Formula & Space group & Case & Method & Cell volume per atom [Å3/atom] & lab value \\
\hline
Zr₂Se₃Te & #12 & uniaxial strain ε = +1% along [010] & HSE06+D3 & 27.7 & - \\
orthorhombic tridymite (SiO₂) & #20 & uniaxial strain ε = -1% along [100] & MS-B86bl & 15.8 & unstrained SiO2 (C2221): volume 15.08 Å³/atom (diffraction) \\
Co₄RuNiAl₂ & #65 & - & MACE-MPA-0 (machine-learned potential) & 11.9 & - \\
W₂GaC & #160 & - & DFT-PBEsol & 13.0 & - \\